| formula | space group | system | experimental value | theory | remark | atomic volume [Å³ per atom] |
|---|---|---|---|---|---|---|
| tetragonal Co2NiZnN | P4/mmm, #123 | - | - | DFT (r2SCAN) | - | 10.4 |
| hexagonal ReIr3 | P63/mmc, #194 | - | - | hybrid DFT (HSE06) | - | 14.0 |
| NbTaWMo | Cmm2 | - | - | DFT (r2SCAN) | - | 16.7 |
| rhombohedral CdPtF6 | R-3, #148 | - | volume = 13.82 Å³/atom (diffraction) | hybrid DFT (HSE06) | - | 14.9 |
| cubic Ti3AlC | Pm-3m, #221 | - | - | DFT (LDA) | - | 13.8 |
| orthorhombic WNb5 | Cmmm, #65 | - | - | hybrid DFT (HSE06) | - | 17.4 |
| tetragonal Y2ZnAl | P4/mmm, #123 | - | - | DFT (r2SCAN) | - | 23.0 |
| orthorhombic Zr2Al | Amm2, #38 | - | - | HISS | - | 21.2 |
| cubic YZrF6 | Fm-3m, #225 | +1.5% uniaxial strain along [110] | - | DFT-PBEsol | - | 19.4 |
| trigonal Zr3PtSe8 | P-3m1, #164 | at 6 GPa | - | GFN1-xTB (tight binding) | doubtful: it relaxed to a cell whose proportions differ from the given one's by over 8% | 20.7 |
| trigonal Sn3TeS3Se2 | P3m1, #156 | - | - | r²SCAN+D3(BJ) | - | 25.6 |
| tetragonal NbRh2Zn | I4/mmm, #139 | - | - | DFT-PBEsol | - | 14.3 |
| trigonal Cs2ZrF6 | P-3m1, #164 | - | volume = 19.81 Å³/atom (diffraction) | vdW-DF-C09 | - | 18.6 |
| ZrAu3 | I4/mmm | - | - | r²SCAN+SOC | - | 18.2 |
| orthorhombic VZr2CN2 | Imm2, #44 | - | - | DFT-PBEsol | - | 11.0 |
| delta-LiAlO2 | - | - | LiAlO2 (P41212): volume = 10.43 Å³/atom (345 K, diffraction) | DFT (LDA) | - | 7.7 |
| cubic CrCu3 | Pm-3m, #221 | - | - | hybrid DFT (HSE06) | - | 13.2 |
| NaAgTe | P63/mmc | - | - | SevenNet-0 (machine-learned potential) | - | 27.5 |
| trigonal CdIr2Sn2 | P-3m1, #164 | - | - | MACE-MPA-0 (machine-learned potential) | - | 19.9 |
| L10 ZnPt | - | - | volume = 14.40 Å³/atom (diffraction) | DFT-PBEsol | - | 14.0 |
| orthorhombic RbLiHgTe2 | Cmme, #67 | - | - | rev-vdW-DF2 | - | 34.5 |
| cubic In2MnZnF6 | Fm-3m, #225 | +1% biaxial strain in the (110) plane | - | MACE-MPA-0 (machine-learned potential) | - | 15.7 |
| orthorhombic In5GaN6 | C222, #21 | - | - | PET-MAD-S 1.6 (machine-learned potential) | - | 14.8 |
| tetragonal Ni2CuIn4 | I4/mmm, #139 | - | - | DFT-PBEsol | - | 17.1 |